3R-MoS2 (space group R3m), at 6 GPa; PBE+D3(BJ); mean atomic volume 15.8 A^3/atom [observed: MoS2 (R3m) at ambient pressure: volume 17.61 Å³/atom (diffraction)]
bcc Nb, under 10 GPa pressure; GGA-PBE; mean atomic volume 17.1 A^3/atom [observed: Nb (Im-3m) at ambient pressure: volume 18.56 Å³/atom (diffraction)]
Pb$_6$OTe$_5$ (space group C2/m), (001)-plane biaxial strain: +1.2%; PET-OMat-S (machine-learned potential); mean atomic volume 34.2 A^3/atom
Pt$_2$Ni$_2$GeSi$_3$ (space group Pm), under uniaxial strain of -1.5% in the [100] direction; GGA-PBE; mean atomic volume 14.1 A^3/atom
Au$_2$Sb (space group P4/nmm); PET-OMat-S (machine-learned potential); mean atomic volume 21.3 A^3/atom
wurtzite AlSb (space group P6$_3$mc), (11$\bar{2}$0)-plane biaxial strain: +1%; r2SCAN+D4; mean atomic volume 29.6 A^3/atom [observed: unstrained AlSb (F-43m): volume 28.86 Å³/atom (diffraction)]
Ca$_2$TiSiO$_6$ (space group P4/mmm), under uniaxial strain of +1% in the [110] direction; LAK; mean atomic volume 10.6 A^3/atom [observed: unstrained Ca2TiSiO6 (Fm-3m): volume 10.17 Å³/atom (diffraction)]
L10 NiFe (space group P4/mmm); SevenNet-l3i5 (machine-learned potential); mean atomic volume 11.3 A^3/atom [observed: volume 11.49 Å³/atom (diffraction)]
GeSi$_2$O$_6$ (space group C222), under uniaxial strain of +1% in the [010] direction; GGA-PBE; mean atomic volume 14.9 A^3/atom
Hf2ZrTiO8 (space group Cmmm), -1.2% biaxial strain in the (010) plane; GGA-PBEsol; mean atomic volume 11.7 A^3/atom
Ba$_2$NbSnO$_6$ (space group I4/m); GGA-PBEsol; mean atomic volume 14.6 A^3/atom
GaSb (space group I$\bar{4}$m2); optB88-vdW; mean atomic volume 25.4 A^3/atom
CsCl-type MgSc; GGA-PBE; mean atomic volume 23.3 A^3/atom
CaSrRu$_2$O$_6$ (space group Amm2); LDA; mean atomic volume 11.1 A^3/atom
WMoO$_6$ (space group Cmmm); GGA-PBEsol; mean atomic volume 15.0 A^3/atom
YScN2 (space group P4/mmm), -0.8% uniaxial strain along [110]; PET-MAD-S 1.6 (machine-learned potential); mean atomic volume 13.1 A^3/atom
Mo₃ReS₈ (space group Pmm2), +1% [100] uniaxial strain; PBE+D3(BJ); mean atomic volume 17.2 A^3/atom
InAl$_3$O$_6$ (space group R3), (10$\bar{1}$0)-plane biaxial strain: -0.75%; GGA-PBE; mean atomic volume 9.6 A^3/atom
CdZnO$_2$ (space group P3m1), under 10 GPa pressure; LDA; mean atomic volume 12.6 A^3/atom
PbSnHf$_2$O$_6$ (space group P4/mmm), under 6 GPa pressure; GGA-PBEsol; mean atomic volume 13.4 A^3/atom
CsKSnCl$_6$ (space group P4/nmm); GGA-PBEsol; mean atomic volume 29.0 A^3/atom
BeAl (space group P$\bar{6}$m2); LDA; mean atomic volume 12.4 A^3/atom
Fe$_2$Co$_2$Pd$_3$Ni (space group P2/m); PW91; mean atomic volume 13.1 A^3/atom
SnZn$_2$SeTe$_2$ (space group Cm); GGA-PBEsol; mean atomic volume 29.2 A^3/atom
SiZrTa$_2$O$_8$ (space group P$\bar{4}$m2); GGA-PBE; mean atomic volume 10.8 A^3/atom
SiSn (space group Cm); revPBE; mean atomic volume 22.4 A^3/atom
Cd4S2TeSe (space group Amm2); SevenNet-0 (machine-learned potential); mean atomic volume 29.5 A^3/atom
Bi₂TiAlO₆ (space group #225); GGA-PBEsol; mean atomic volume 11.4 A^3/atom
In$_3$GaSe$_4$ (space group Pm), under uniaxial strain of -3.6% in the [100] direction; PBE+D3(BJ); mean atomic volume 27.6 A^3/atom
WTaO$_4$ (space group I$\bar{4}$m2), at a pressure of 12 GPa, F$_{222}$ starting geometry; GGA-PBE; mean atomic volume 10.7 A^3/atom
In2PAs (space group P3m1); GGA-PBE; mean atomic volume 28.0 A^3/atom
TiSiC$_2$ (space group Pm); GGA-PBE; mean atomic volume 11.8 A^3/atom